First-principles data

With r²SCAN, we obtain for Cs₂MoF₅ in P4/mmm (remark: not the ground state) a mean electron effective mass of 0.76 electron masses.
Calculations on γ-SrRh₂As₂ with r²SCAN yield a density of 7.381 g/cm³, a mean distance to the nearest neighbour of 2.621 Å, a lattice constant a of 4.041 Å, a lattice constant c of 12.21 Å and a mean distance from the Rh site to its 4 nearest neighbours of 2.450 Å. Measurements on it find a = 4.112, c = 11.431 Å (single crystal, single-crystal X-ray diffraction).
Calculations on BeCu₂I₄ in I-42m with GGA-PBEsol (remark: doubtful: two programs disagree under PBEsol) yield a Poisson's ratio (Hill average) of 0.274.
Calculations on Sn2S3Se in P-1 (+1.6% biaxial strain in the (100) plane, other dimensions held) with r2SCAN+D3(BJ) yield a mean distance to the nearest neighbour of 2.608 Å, a shortest distance from Se to its first shell of neighbours of 2.700 Å and a longest distance from Se to its first shell of neighbours of 2.704 Å.